Computed values

hybrid DFT (HSE06) gives corundum-type Mg4Ta2O9 (P-3c1) (at 6 GPa) a unit-cell edge length a of 5.100 angstrom, a c lattice constant of 13.85 angstrom, a theoretical density of 6.422 g/cm3, a mean NN distance of 1.947 angstrom, a shortest O nearest-neighbour distance of 1.890 angstrom and a longest center-to-vertex distance in the O coordination polyhedron of 2.162 angstrom. When Mg4Ta2O9 (P-3c1) at ambient pressure is measured, a = 5.165, c = 14.046 Å (diffraction). TPSS predicts that WNi3 (P4/mmm) has a density of states within about 0.2 eV of the Fermi energy of 1.367 states/eV per atom and an average vF of 2.469 10⁵ m/s. hybrid DFT (HSE06) gives MnNi4Au (P-1) (lattice fixed to that of MnPd4Au) a theoretical band gap Eg of 0.00 eV. v2-sregTM predicts that Au2Cu2SnBi (Fmm2) has a density of states within about 0.4 eV of the Fermi energy of 0.339 states/eV per atom. DFT (r2SCAN) gives Ti3VCrN5 (R3m) (under biaxial strain of +1% in the (0001) plane) a density of states within about 0.2 eV of the Fermi energy of 0.470 states/eV per atom, a spin polarisation in the vicinity of the Fermi level of 19.51 % and a maximum spin magnetic moment on a single atom of 2.422 μ_B. DFT (PBEsol) gives VPt2SSe5 (P3m1) (remark: doubtful: it includes the strain energy of another functional's geometry) a ΔEf of -0.45 eV/atom. GFN1-xTB (tight binding) predicts that Ru (elemental ruthenium) (under biaxial strain of +0.8% in the (0001) plane) has a lowest zone-centre optic mode frequency (negative when imaginary) of 155.9 cm⁻¹. hybrid DFT (HSE06) gives Sc4InN5 (I4/m) a theoretical band gap Eg of 1.98 eV.